First-principles data

| formula | space group | system | method | remark | result | observed |
|---|---|---|---|---|---|---|
| V3B2 | P4/mbm | - | DFT (r2SCAN) | - | resistivity at 300 K 9.7 μΩ cm | resistivity 19 μΩ cm |
| C40 VSi₂ | P6₂22, no. 180 | biaxially strained by -1% in the (112̄0) plane | MS0 | - | volume 12.4 Å³ per atom | unstrained VSi2 (P6422): volume 12.82 Å³/atom (diffraction) |
| ordered MgScMo₀.₅W₀.₅O₄ | C2/m, no. 12 | - | hybrid DFT (HSE06) | not the ground state | shortest distance from Mg to its first shell of neighbours 1.961 Å; longest distance from Mg to its first shell of neighbours 1.993 Å | - |
| ordered Mg₀.₅Cd₀.₅Se | Pc, no. 7 | - | DFT (r2SCAN) | - | static dielectric constant 9.7 | - |
| AlBN2 | Pmn21 | - | DFT (r2SCAN) | - | lowest optical phonon at the zone centre (negative if imaginary) 295.0 cm⁻¹; mean lattice thermal conductivity at 300 K 54.32 W/(m K); mean lattice thermal conductivity at 300 K with a single isotope of each element 55.34 W/(m K) | - |
| ordered AlP₀.₅Sb₀.₅ | R3m, no. 160 | biaxially strained by -3% in the (101̄0) plane | hybrid DFT (HSE06) | - | computed smallest direct gap 0.854 eV | - |
| TaNbPd | P4/nmm, no. 129 | - | PBEsol+DMFT | - | computed band gap 0.00 eV | - |
| Pd₅AuCu₂ | I4/mmm, no. 139 | - | DFT (r2SCAN) | - | lattice constant a 5.452 Å; lattice constant c 7.790 Å; density 12.28 g/cm³; mean distance to the nearest neighbour 2.726 Å | - |
| MgCd₃Zn₃S₇ | R3m, no. 160 | - | PET-OMat-S (machine-learned potential) | - | elastic constant C44 19.80 GPa; Poisson's ratio (Hill average) 0.326; longitudinal speed of sound in a polycrystal 4.692 km/s; transverse speed of sound in a polycrystal 2.382 km/s; elastic Debye temperature 279.2 K | - |
| ordered GaSe₀.₅S₀.₅ | P3m1, no. 156 | - | HSE06+D3(BJ) | without LO-TO splitting | highest zone-center phonon frequency 353 cm⁻¹ | GaSe0.5S0.5 (alloy, layered hexagonal, P63/mmc): highest zone-centre phonon 340 cm⁻¹ (Raman spectroscopy) |
| Nb₂CuCS₂ | P3m1, no. 156 | 2.5 GPa | PBEsol+DMFT | - | largest lasting moment of a d shell in the paramagnet 0.054 μB; largest instantaneous moment of a d shell 1.673 μB; mass enhancement of the quasiparticles 1.064 | - |
| Hf2Pd3Ag | P4mm | - | DFT (PBEsol) | without LO-TO splitting | highest zone-center phonon frequency 188 cm⁻¹ | - |